DFT results

Hf4InGa (Cmmm), -1.2% uniaxial strain along [010]
functional: r2SCAN
density of states within about 0.2 eV of the Fermi energy: 0.370 states/eV per atom
energy difference ΔE with respect to the unstrained lattice: 0.485 meV/atom
uniaxial stress (tension positive): -0.730 GPa

Mn3Ge (#221), under +1.5% shear between [001] and [110]
functional: PBEsol
density of states within about 0.2 eV of the Fermi energy: 1.127 states/eV per atom
mean Fermi velocity ⟨vF⟩: 1.855 10⁵ m/s
degree of spin polarisation around EF: 62.04 %
highest spin magnetic moment among all atomic sites: 1.671 μB
energy difference ΔE with respect to the unstrained lattice: 1.159 meV/atom
shear stress τ: 2.116 GPa
observed: Mn3Ge (P63/mmc): ordered moment = 2.5 μB (for Mn, roughly, at 100 K, by neutron diffraction, on a powder)

HgCu3S3Te (#156)
functional: WC
density of states within about 0.2 eV of the Fermi energy: 0.592 states/eV per atom

AuAg2SnBi (#156)
functional: PBEsol
density of states within about 0.2 eV of the Fermi energy: 0.455 states/eV per atom
elastic constant C11: 72.60 GPa
elastic constant C12: 62.31 GPa
elastic constant C13: 70.94 GPa
elastic constant C33: 93.43 GPa
elastic constant C44: 38.71 GPa

TbCuAs2 (#129), +0.75% equibiaxial strain in (001)
functional: PBEsol
density of states within about 0.2 eV of the Fermi energy: 1.947 states/eV per atom
degree of spin polarisation around EF: -84.69 %
highest spin magnetic moment among all atomic sites: 5.918 μB
energy difference ΔE with respect to the unstrained lattice: 1.172 meV/atom
average in-plane stress (tensile positive): 1.317 GPa

Hf3S2Se2Te2 (P3m1), +3.6% shear strain between [1-100] and [0001]
functional: r²SCAN+D3(BJ)
density of states within about 0.2 eV of the Fermi energy: 0.157 states/eV per atom
energy difference ΔE with respect to the unstrained lattice: 0.955 meV/atom
shear stress τ: 0.304 GPa

LaYNi4Si4 (#65)
functional: r²SCAN+rVV10
density of states within about 0.2 eV of the Fermi energy: 0.652 states/eV per atom

PuRh2Si2 (#139), +1% equibiaxial strain in (100)
functional: TASK
remark: not the ground state
density of states within about 0.2 eV of the Fermi energy: 0.917 states/eV per atom
degree of spin polarisation around EF: 63.08 %
highest spin magnetic moment among all atomic sites: 5.344 μB

ZrCoNi (#63), in the unit cell of TaCoNi
functional: r2SCAN
density of states within about 0.2 eV of the Fermi energy: 0.730 states/eV per atom
G_Hill: 72.09 GPa
E_Hill: 198.1 GPa
νH: 0.374
isotropic aggregate VP: 6.281 km/s
transverse wave speed cT in a polycrystalline solid: 2.818 km/s

Ta7Ni (#139), at 1.5 GPa
functional: r2SCAN
density of states within about 0.2 eV of the Fermi energy: 0.694 states/eV per atom

Pt3CuAl4 (Pmmm)
functional: HSE06
density of states within about 0.2 eV of the Fermi energy: 0.207 states/eV per atom

CrPd2Ag (P4/mmm), at 16 GPa
functional: PBEsol
density of states within about 0.2 eV of the Fermi energy: 0.751 states/eV per atom
mean Fermi velocity ⟨vF⟩: 3.083 10⁵ m/s
degree of spin polarisation around EF: 80.56 %
highest spin magnetic moment among all atomic sites: 3.047 μB
orbital moment m_orb of the most strongly magnetic element: 0.005 μB

HfAlNbN3 (P3m1)
functional: r2SCAN
density of states within about 0.2 eV of the Fermi energy: 0.166 states/eV per atom

BaPdCuGa (R3m)
functional: HSE06
density of states within about 0.2 eV of the Fermi energy: 0.490 states/eV per atom
G_Hill: 18.57 GPa
E_Hill: 49.83 GPa
elastic constant C11: 106.6 GPa
elastic constant C12: 52.76 GPa
elastic constant C13: 23.36 GPa

ZrTiSn2Se2 (#99)
functional: r2SCAN
density of states within about 0.2 eV of the Fermi energy: 0.374 states/eV per atom

Ti6ZnGa (#200), +4.5% equibiaxial strain in (001)
functional: MS2
density of states within about 0.2 eV of the Fermi energy: 1.058 states/eV per atom